Calculated properties

Lu$_4$Fe$_3$O$_{12}$ in C2, monoclinic, pH: 7; a Pourbaix diagram (r2SCAN+U, with tabulated energies of ions and oxides); aqueous decomposition free energy ΔG$_{pbx}$ at 1.23 V and pH 7: 0.16 eV per atom; fraction of atoms, not counting oxygen and hydrogen, that pass into solution or the gas phase at pH 7 and a potential of 1.23 V: 57 %; V(O-containing solid products)/V(parent) at pH 7, E = 1.23 V: 0.3
NdMnReO6 in P21, pH: 7; a Pourbaix diagram (r2SCAN+U, with tabulated energies of ions and oxides); aqueous decomposition free energy ΔG$_{pbx}$ at 1.23 V and pH 7: 0.18 eV per atom; fraction of atoms, not counting oxygen and hydrogen, that pass into solution or the gas phase at pH 7 and a potential of 1.23 V: 50 %; V(O-containing solid products)/V(parent) at pH 7, E = 1.23 V: 0.4
MgPtO$_3$ in R-3, rhombohedral, pH: 7; a Pourbaix diagram; aqueous decomposition free energy ΔG$_{pbx}$ at 1.23 V and pH 7: 0.15 eV per atom; fraction of atoms, not counting oxygen and hydrogen, that pass into solution or the gas phase at pH 7 and a potential of 1.23 V: 50 %; V(O-containing solid products)/V(parent) at pH 7, E = 1.23 V: 0.6
Y$_{13}$Rh$_4$Sb$_9$Te$_4$ in R3, rhombohedral, pH: 7; a Pourbaix diagram (r2SCAN, with tabulated energies of ions and oxides); aqueous decomposition free energy ΔG$_{pbx}$ at 1.23 V and pH 7: 5.30 eV per atom; fraction of atoms, not counting oxygen and hydrogen, that pass into solution or the gas phase at pH 7 and a potential of 1.23 V: 13 %; V(O-containing solid products)/V(parent) at pH 7, E = 1.23 V: 1.2
MgFe$_2$O$_4$ in R3m, rhombohedral, pH: 7; a Pourbaix diagram (r2SCAN+U, with tabulated energies of ions and oxides); aqueous decomposition free energy ΔG$_{pbx}$ at 1.23 V and pH 7: 0.12 eV per atom; fraction of atoms, not counting oxygen and hydrogen, that pass into solution or the gas phase at pH 7 and a potential of 1.23 V: 33 %; V(O-containing solid products)/V(parent) at pH 7, E = 1.23 V: 0.7
Sr$_2$CoO$_4$ in C2/m, monoclinic, pH: 7; a Pourbaix diagram (r2SCAN+U, with tabulated energies of ions and oxides); aqueous decomposition free energy ΔG$_{pbx}$ at 1.23 V and pH 7: 0.52 eV per atom; fraction of atoms, not counting oxygen and hydrogen, that pass into solution or the gas phase at pH 7 and a potential of 1.23 V: 67 %; V(O-containing solid products)/V(parent) at pH 7, E = 1.23 V: 0.3
Ra2GdBiO6 in Fm-3m, pH: 7; a Pourbaix diagram (r2SCAN, with tabulated energies of ions and oxides); aqueous decomposition free energy ΔG$_{pbx}$ at 1.23 V and pH 7: 0.29 eV per atom; fraction of atoms, not counting oxygen and hydrogen, that pass into solution or the gas phase at pH 7 and a potential of 1.23 V: 75 %; V(O-containing solid products)/V(parent) at pH 7, E = 1.23 V: 0.3
Sr$_2$NiMnO$_6$ in P-3m1, trigonal, pH: 7; a Pourbaix diagram (r2SCAN, with tabulated energies of ions and oxides); aqueous decomposition free energy ΔG$_{pbx}$ at 1.23 V and pH 7: 0.24 eV per atom; fraction of atoms, not counting oxygen and hydrogen, that pass into solution or the gas phase at pH 7 and a potential of 1.23 V: 50 %; V(O-containing solid products)/V(parent) at pH 7, E = 1.23 V: 0.4
Ag2Ni2TiO5 in Pm, pH: 7; a Pourbaix diagram (r2SCAN+U, with tabulated energies of ions and oxides); aqueous decomposition free energy ΔG$_{pbx}$ at 1.23 V and pH 7: 0.13 eV per atom; fraction of atoms, not counting oxygen and hydrogen, that pass into solution or the gas phase at pH 7 and a potential of 1.23 V: 80 %; V(O-containing solid products)/V(parent) at pH 7, E = 1.23 V: 0.3
EuTiO$_3$(OH) in C2/m, monoclinic, pH: 7; a Pourbaix diagram (r2SCAN, with tabulated energies of ions and oxides); aqueous decomposition free energy ΔG$_{pbx}$ at 1.23 V and pH 7: 0.04 eV per atom; fraction of atoms, not counting oxygen and hydrogen, that pass into solution or the gas phase at pH 7 and a potential of 1.23 V: 50 %; V(O-containing solid products)/V(parent) at pH 7, E = 1.23 V: 0.4
Co$_2$PdCl$_6$ in P-3m1, trigonal, pH: 7; a Pourbaix diagram (r2SCAN+U, with tabulated energies of ions and oxides); aqueous decomposition free energy ΔG$_{pbx}$ at 1.23 V and pH 7: 0.56 eV per atom; fraction of atoms, not counting oxygen and hydrogen, that pass into solution or the gas phase at pH 7 and a potential of 1.23 V: 67 %; V(O-containing solid products)/V(parent) at pH 7, E = 1.23 V: 0.4
La$_2$NiCoO$_6$ in R-3, rhombohedral, pH: 7; a Pourbaix diagram (r2SCAN+U, with tabulated energies of ions and oxides); aqueous decomposition free energy ΔG$_{pbx}$ at 1.23 V and pH 7: 0.14 eV per atom; fraction of atoms, not counting oxygen and hydrogen, that pass into solution or the gas phase at pH 7 and a potential of 1.23 V: 75 %; V(O-containing solid products)/V(parent) at pH 7, E = 1.23 V: 0.3
Zr(HPO$_3$)$_2$ in P-3, trigonal, pH: 7; a Pourbaix diagram (r2SCAN+rVV10, with tabulated energies of ions and oxides); aqueous decomposition free energy ΔG$_{pbx}$ at 1.23 V and pH 7: 0.61 eV per atom; fraction of atoms, not counting oxygen and hydrogen, that pass into solution or the gas phase at pH 7 and a potential of 1.23 V: 67 %; V(O-containing solid products)/V(parent) at pH 7, E = 1.23 V: 0.3
FeScIrO$_6$ in P3, trigonal, pH: 7; a Pourbaix diagram (r2SCAN+U, with tabulated energies of ions and oxides); aqueous decomposition free energy ΔG$_{pbx}$ at 1.23 V and pH 7: 0.09 eV per atom; fraction of atoms, not counting oxygen and hydrogen, that pass into solution or the gas phase at pH 7 and a potential of 1.23 V: 0.0 %; V(O-containing solid products)/V(parent) at pH 7, E = 1.23 V: 0.9
Sc$_2$PtSn in P2$_1$/m, monoclinic, pH: 7; a Pourbaix diagram (r2SCAN, with tabulated energies of ions and oxides); aqueous decomposition free energy ΔG$_{pbx}$ at 1.23 V and pH 7: 5.32 eV per atom; fraction of atoms, not counting oxygen and hydrogen, that pass into solution or the gas phase at pH 7 and a potential of 1.23 V: 0.0 %; V(O-containing solid products)/V(parent) at pH 7, E = 1.23 V: 1.5
Y$_2$ScPt$_3$ in Immm, orthorhombic, pH: 7; a Pourbaix diagram (r2SCAN, with tabulated energies of ions and oxides); aqueous decomposition free energy ΔG$_{pbx}$ at 1.23 V and pH 7: 4.16 eV per atom; fraction of atoms, not counting oxygen and hydrogen, that pass into solution or the gas phase at pH 7 and a potential of 1.23 V: 0.0 %; V(O-containing solid products)/V(parent) at pH 7, E = 1.23 V: 1.6
ScZrGe$_2$ in Amm2, orthorhombic, pH: 7; a Pourbaix diagram (r2SCAN, with tabulated energies of ions and oxides); aqueous decomposition free energy ΔG$_{pbx}$ at 1.23 V and pH 7: 6.95 eV per atom; fraction of atoms, not counting oxygen and hydrogen, that pass into solution or the gas phase at pH 7 and a potential of 1.23 V: 0.0 %; V(O-containing solid products)/V(parent) at pH 7, E = 1.23 V: 1.6
Fe$_2$O$_3$ in P-1, triclinic, pH: 7; a Pourbaix diagram (r2SCAN+U, with tabulated energies of ions and oxides); aqueous decomposition free energy ΔG$_{pbx}$ at 1.23 V and pH 7: 0.00 eV per atom; fraction of atoms, not counting oxygen and hydrogen, that pass into solution or the gas phase at pH 7 and a potential of 1.23 V: 0.0 %; V(O-containing solid products)/V(parent) at pH 7, E = 1.23 V: 0.0
Ba2CoSbO6 in C2/c, pH: 7; a Pourbaix diagram (r2SCAN+U, with tabulated energies of ions and oxides); aqueous decomposition free energy ΔG$_{pbx}$ at 1.23 V and pH 7: 0.27 eV per atom; fraction of atoms, not counting oxygen and hydrogen, that pass into solution or the gas phase at pH 7 and a potential of 1.23 V: 50 %; V(O-containing solid products)/V(parent) at pH 7, E = 1.23 V: 0.5
Bi2CoFeO6 in Pmc21, pH: 7; a Pourbaix diagram (r2SCAN+U, with tabulated energies of ions and oxides); aqueous decomposition free energy ΔG$_{pbx}$ at 1.23 V and pH 7: 0.03 eV per atom; fraction of atoms, not counting oxygen and hydrogen, that pass into solution or the gas phase at pH 7 and a potential of 1.23 V: 0.0 %; V(O-containing solid products)/V(parent) at pH 7, E = 1.23 V: 1.1
Ba$_2$ZrReO$_6$ in Fm-3m, cubic, pH: 7; a Pourbaix diagram (r2SCAN, with tabulated energies of ions and oxides); aqueous decomposition free energy ΔG$_{pbx}$ at 1.23 V and pH 7: 0.52 eV per atom; fraction of atoms, not counting oxygen and hydrogen, that pass into solution or the gas phase at pH 7 and a potential of 1.23 V: 75 %; V(O-containing solid products)/V(parent) at pH 7, E = 1.23 V: 0.3
DyPt2Si in Pnma, pH: 7; a Pourbaix diagram (r2SCAN, with tabulated energies of ions and oxides); aqueous decomposition free energy ΔG$_{pbx}$ at 1.23 V and pH 7: 3.95 eV per atom; fraction of atoms, not counting oxygen and hydrogen, that pass into solution or the gas phase at pH 7 and a potential of 1.23 V: 25 %; V(O-containing solid products)/V(parent) at pH 7, E = 1.23 V: 1.4
NiRuOF$_7$ in C2/m, monoclinic, pH: 7; a Pourbaix diagram (r2SCAN+U, with tabulated energies of ions and oxides); aqueous decomposition free energy ΔG$_{pbx}$ at 1.23 V and pH 7: 0.62 eV per atom; fraction of atoms, not counting oxygen and hydrogen, that pass into solution or the gas phase at pH 7 and a potential of 1.23 V: 78 %; V(O-containing solid products)/V(parent) at pH 7, E = 1.23 V: 0.4
Tl$_2$PbTe$_2$ in R-3m, rhombohedral, pH: 7; a Pourbaix diagram (r2SCAN+rVV10, with tabulated energies of ions and oxides); aqueous decomposition free energy ΔG$_{pbx}$ at 1.23 V and pH 7: 2.47 eV per atom; fraction of atoms, not counting oxygen and hydrogen, that pass into solution or the gas phase at pH 7 and a potential of 1.23 V: 13 %; V(O-containing solid products)/V(parent) at pH 7, E = 1.23 V: 0.9
Zr$_5$GeSb$_3$ in P6$_3$/mcm, hexagonal, pH: 7; a Pourbaix diagram (r2SCAN, with tabulated energies of ions and oxides); aqueous decomposition free energy ΔG$_{pbx}$ at 1.23 V and pH 7: 7.29 eV per atom; fraction of atoms, not counting oxygen and hydrogen, that pass into solution or the gas phase at pH 7 and a potential of 1.23 V: 33 %; V(O-containing solid products)/V(parent) at pH 7, E = 1.23 V: 1.1
MgSO$_3$·5H$_2$O in P1, triclinic, pH: 7; a Pourbaix diagram (r2SCAN+rVV10, with tabulated energies of ions and oxides); aqueous decomposition free energy ΔG$_{pbx}$ at 1.23 V and pH 7: 0.15 eV per atom; fraction of atoms, not counting oxygen and hydrogen, that pass into solution or the gas phase at pH 7 and a potential of 1.23 V: 100 %; V(O-containing solid products)/V(parent) at pH 7, E = 1.23 V: 0.0
Li$_{13}$Co$_6$RuO$_{20}$ in P1, triclinic, pH: 7; a Pourbaix diagram (r2SCAN+U, with tabulated energies of ions and oxides); aqueous decomposition free energy ΔG$_{pbx}$ at 1.23 V and pH 7: 0.28 eV per atom; fraction of atoms, not counting oxygen and hydrogen, that pass into solution or the gas phase at pH 7 and a potential of 1.23 V: 65 %; V(O-containing solid products)/V(parent) at pH 7, E = 1.23 V: 0.7
GdBi2O4Cl in P4/mmm, pH: 7; a Pourbaix diagram (r2SCAN+rVV10, with tabulated energies of ions and oxides); aqueous decomposition free energy ΔG$_{pbx}$ at 1.23 V and pH 7: 0.00 eV per atom; fraction of atoms, not counting oxygen and hydrogen, that pass into solution or the gas phase at pH 7 and a potential of 1.23 V: 0.0 %; V(O-containing solid products)/V(parent) at pH 7, E = 1.23 V: 0.0